When In3BAs4 (Cm) is calculated with r2SCAN, the V/N is 24 Å3/atom.
We ran r2SCAN on Ni4AuIn (C2/m) and found that its V/N is 13 Å3/atom.
We ran r2SCAN on zinc tin arsenide (Ama2) and found that its V/N is 25 Å3/atom. Experimentally, ZnSnAs2 (I-42d) has a volume of 25.04 Å³/atom (diffraction).
We ran PBEsol on In5Ga3Bi8 (C2/m) and found that its V/N is 28 Å3/atom.
When MgZrF6 (P4/mmm) (+1.6% biaxial strain in the (001) plane) is calculated with PBEsol, the V/N is 17 Å3/atom.
We ran PBEsol on gallium(III) oxide (Pnma) and found that its V/N is 12 Å3/atom. Experimentally, Ga2O3 (C2/m) has a volume of 10.44 Å³/atom (273 K, diffraction).
When CrCu7 (Fm-3m) is calculated with r2SCAN+rVV10, the V/N is 12 Å3/atom.
When ScCoZn (Imma) is calculated with r2SCAN, the V/N is 15 Å3/atom.
We ran BEEF-vdW on RhPdNi2Ge2 (P4mm) and found that its V/N is 14 Å3/atom.
We ran PBEsol on lead nickelate (Pm-3m) and found that its V/N is 11 Å3/atom.
We ran PET-OMat-S (machine-learned potential) on Y2Sn3Si2 (C2/m) and found that its V/N is 24 Å3/atom.
When Pd3Te2 (Cmcm) is calculated with r2SCAN, the V/N is 20 Å3/atom.
We ran PBEsol on Ag4TeS5 (I4/m) (at 7.5 GPa) and found that its V/N is 17 Å3/atom.
When ScPt2Ga (Cmcm) is calculated with PBEsol, the V/N is 16 Å3/atom.
When Pt2Tl3 (P-3m1) is calculated with AM05, the V/N is 22 Å3/atom.
We ran r2SCAN on Sc2CuGa3 (P3m1) and found that its V/N is 17 Å3/atom.
When YbNiIn5 (P4/mmm) is calculated with MACE-MPA-0 (machine-learned potential), the V/N is 23 Å3/atom.
We ran TM on Nb5Mn (Cmmm) and found that its V/N is 17 Å3/atom.
We ran r2SCAN on K2ZrF4Br2 (I4/mmm) and found that its V/N is 24 Å3/atom.
When technetium hexafluoride (R-3) (at 4 GPa) is calculated with rVV10, the V/N is 12 Å3/atom.
We ran BLYP on HgCdSSe (Cm) and found that its V/N is 30 Å3/atom.
When Ge6Se5Te (C2/m) is calculated with PBEsol, the V/N is 22 Å3/atom.
We ran PET-OMat-S (machine-learned potential) on NiSeTe (P2_13) (at 7.5 GPa) and found that its V/N is 18 Å3/atom.
When MgHfZnCd (I4/mmm) is calculated with r2SCAN, the V/N is 19 Å3/atom.